DFT results

At the MACE-MPA-0 (machine-learned potential) level, Y4Sb3S [Pmm2] (+1% biaxial strain in the (100) plane) shows a total energy per atom referenced to zero strain of 1.926 meV/atom and a half-trace of the in-plane stress tensor (compression negative) of 1.054 GPa.
According to HSE, InS (indium monosulfide) [Pnnm, No. 58] (uniaxial strain ε = +3% along [100]) has a lattice parameter along the a axis of 5.028 Å, a unit cell dimension b of 10.49 Å, a unit-cell edge length c of 3.940 Å, a crystal density of 4.694 g/cc, a mean NN distance of 2.517 Å and a shortest In–X distance (X in the first shell) of 2.517 Å. As measured, InS (Pnnm) has a = 4.443, b = 10.642, c = 3.94 Å (diffraction, on the paper's own axes). As measured, unstrained InS (Pnnm) has a density of 5.18 g/cm³.
According to MACE-MPA-0 (machine-learned potential), SrMnPtAs2 [F222, No. 22] has a ΔEf of -0.7 eV atom⁻¹.
At the TM level, Ge3S5Te [P3m1, No. 156] (remark: doubtful: it includes the strain energy of another functional's geometry) shows a ΔEf of -0.3 eV atom⁻¹.
At the MEAM (force field) level, VCo3 [P63/mmc, No. 194] (biaxially strained by -3% in the (10-10) plane) shows an atomic volume of 11 Å3/atom. When unstrained VCo3 (P6/mmm) is measured, the volume is 11.21 Å³/atom (diffraction).
According to DFT-LDA, Ba2Ru3O8 [C2/m, No. 12] (biaxially strained by -3.6% in the (001) plane) has an electronic density of states near the Fermi level (within about 0.4 eV) of 0.643 states/eV per atom.
According to SevenNet-l3i5 (machine-learned potential), Pb3BiO6 [R-3, No. 148] has an atomic volume of 17 Å3/atom.
At the PBEsol+U+SOC level, MgLaCu2 [Fm-3m, No. 225] shows a computed VBM–CBM gap of 0.0 eV.
At the HSE level, Cs2KSnOF5 [I4mm, No. 107] (uniaxial strain ε = -0.8% along [110]) shows an average Poisson strain of 0.228 %.
According to MACE-MPA-0 (machine-learned potential), Sn9Si7 [P3m1, No. 156] (biaxially strained by +1.5% in the (0001) plane) has a total energy per atom referenced to zero strain of 3.370 meV/atom and a half-trace of the in-plane stress tensor (compression negative) of 1.249 GPa.
According to GGA-PBEsol, InGa3P2Sb2 [Cmm2, No. 35] (uniaxial strain ε = -1.5% along [100]) has a total energy per atom referenced to zero strain of 1.801 meV/atom and a uniaxial stress (tension positive) of -1.431 GPa.
According to r²SCAN, Cr2Fe5Pd3 [P2/m, No. 10] (under +3.38% shear between [001] and [010]) (remark: doubtful: the cells may be in different spin or electronic states, so their differences needn't come from the stated change) has an electronic density of states near the Fermi level (within about 0.2 eV) of 0.802 states/eV per atom, a spin polarisation near the Fermi level of -1.50 %, a maximum local spin moment of 3.193 μB and a total energy per atom referenced to zero strain of 142.8 meV/atom.
According to revTPSS, Sr2Ru2CP2 [C2/m, No. 12] has an electronic density of states near the Fermi level (within about 0.2 eV) of 0.495 states/eV per atom.
According to TASK, Y2Ga4AlInN8 [Amm2] has an electron effective mass m* of 0.24 mₑ.
According to HSE, MgPb2ZnTe4 [I-4] has a computed minimum direct energy gap of 2.085 eV and a harmonic mean of the directional hole effective masses of 0.583 mₑ.
According to DFT-LDA, Pt2Cu3Au3 [P2/m, No. 10] (P2/m-type order, 67% pairs of dissimilar atoms) has an electronic density of states near the Fermi level (within about 0.2 eV) of 0.350 states/eV per atom.
At the PBEsol+D3(BJ) level, COS [R3m] shows a harmonic mean of the directional hole effective masses of 4.309 mₑ.
At the HSE level, MnSe2 (manganese diselenide) [R-3m, No. 166] (in the MnS2 lattice) shows a computed VBM–CBM gap of 0.0 eV.
At the GGA-PBEsol level, KLaSn2O6 [P4/mmm, No. 123] shows a GH of 87.70 GPa, a polycrystalline Young's modulus (Hill) of 221.8 GPa, a C11 of 293.7 GPa, a C12 of 77.27 GPa and a C13 of 92.60 GPa.
At the r²SCAN level, YFeC2 [P4/nmm, No. 129] (remark: doubtful; without LO-TO splitting) shows an ω_max(Γ) of 1195 1/cm.
According to r²SCAN, Ca3CoC4 [C2/m, No. 12] has a lattice parameter along the a axis of 15.19 Å, a unit cell dimension b of 3.587 Å, a unit-cell edge length c of 4.614 Å, a crystal density of 3.088 g/cc, a mean NN distance of 1.835 Å and a β angle of the conventional unit cell of 103.6 °.
According to PET-OMat-S (machine-learned potential), BiTe [Fm-3m] (-1.5% biaxial strain in the (001) plane) has a total energy per atom referenced to zero strain of 4.077 meV/atom and a half-trace of the in-plane stress tensor (compression negative) of -1.283 GPa.
At the DSH level, C10H12N2O4 [P-1] shows a computed VBM–CBM gap of 7.1 eV.
At the DFT-LDA level, Pb5CdSn2Te8 [Cm] (remark: doubtful: it includes the strain energy of another functional's geometry) shows a ΔEf of -0.3 eV atom⁻¹.